DFT results

formula, symmetry, case, theory, remark, E_vac − E_VBM [eV], expt.
wurtzite zinc(II) oxide, -, "(10-10)-oriented surface, 5.7 Å slab", LDA, -, 6.3, ionisation energy = 7.82 eV ((10-10) face)
Ga2PSb, P3m1, "(11-20) surface, 4.1 Å film", GGA-PBEsol, -, 5.4, -
BrMg2P, R3m, "(11-20)-oriented surface, 8.5 Å slab", SCAN, -, 5.4, -
corundum-type In2O3, R-3c, "(0001) surface, 12.1 Å film", HSE06@PBE, -, 7.5, In2O3 (Ia-3): ionisation energy = 8.15 eV
lithium calcium hexafluoroaluminate, P312, "(11-20)-oriented surface, 7.5 Å slab", PBE+D3, -, 8.6, -
indium(II) telluride, R3m, "sheet, number of layers: 1", PBE+D3(BJ), -, 5.5, -
InN6Sc5, C2/m, "(100)-oriented surface, 14.3 Å slab", HSE03, -, 3.8, -
lonsdaleite (carbon), -, "(10-11)-oriented surface, 8.7 Å slab, dangling bonds saturated with H", PBE+D3, -, 3.3, -
α-copper indium selenide, -, "(110)-oriented surface, 6.1 Å slab", HSE, -, 5.8, "CuInSe2 (I-42d): ionisation energy = 5.65 eV (single crystal, (011) face, photoelectron spectroscopy)"
MgO2Zn, Pmc2_1, "(010)-oriented surface, 11.2 Å slab", GGA-PBEsol, -, 5.2, -
wurtzite gallium(III) nitride, P6_3mc, "(10-10)-oriented surface, 8.4 Å slab", GGA-PBE, -, 5.7, GaN (P63mc): ionisation energy = 7.5 eV (p-type; sum of electron affinity and band gap)
Bi2SSeTe, R3m, "sheet, 3-layer stack", HSE06@PBE, doubtful, 5.9, -